DFT results

- Sn$_{6}$GaCa$_{7}$KTe$_{7}$O$_{42}$ (space group No. 1): r²SCAN+rVV10 bulk modulus 106 GPa
- La3VO7 (space group Pnma), Ca on La's site: the study of a defect (r²SCAN, against HSE06's band edges) dopant's formation energy in mid-gap 0.64 eV
- GdBeAlO4 (space group Pnma): hybrid DFT (HSE06) calculated least direct gap 6.23 eV
- Ti$_{7}$AcRb$_{32}$O$_{31}$F (space group No. 1): DFT (r2SCAN) formation energy -2.20 eV per atom
- PdCs$_{8}$I$_{6}$ (space group No. 139): hybrid DFT (HSE06) calculated band gap 1.84 eV
- MgP2O6 (space group C2/c): DFT (r2SCAN) formation energy -2.59 eV per atom
- Li2O2 (space group P-62m): DFT (r2SCAN) volume 8.0 Å³ per atom [experimental value: Li2O2 (P63/mmc): volume = 8.37 Å³/atom (diffraction)]
- Al$_{2}$MnMg (space group No. 129): DFT (r2SCAN) formation energy -0.13 eV per atom
- Cu$_{2}$Ba$_{3}$Ge$_{2}$ (space group No. 71): r²SCAN+rVV10 volume 29.0 Å³ per atom
- ZnBeSe2 (space group Pmc21): DFT (r2SCAN) formation energy -0.87 eV per atom
- AlLiSi$_{2}$N$_{4}$ (space group No. 82): DFT (r2SCAN) bulk modulus 203 GPa
- Pt$_{4}$NiCo (space group No. 156): DFT (r2SCAN) density 17.64 g/cm³, energy above competing phases 55 meV/atom, cohesive energy 5.44 eV/atom, states at Fermi level 0.79 per eV per atom
- MgBi$_{2}$La$_{4}$O$_{4}$ (space group No. 139): DFT (r2SCAN) formation energy -2.67 eV per atom
- Nb$_{6}$O(0 1 1) surface (space group No. 70): DFT (PBEsol) work function 3.66 eV
- SrBAsO$_{5}$ (space group No. 144): DFT (r2SCAN) volume 12.5 Å³ per atom
- Pt$_{7}$CaBa$_{16}$O$_{24}$(0 2 1) surface (space group No. 38): DFT (r2SCAN) (remark: may be polar) surface energy 0.80 J/m²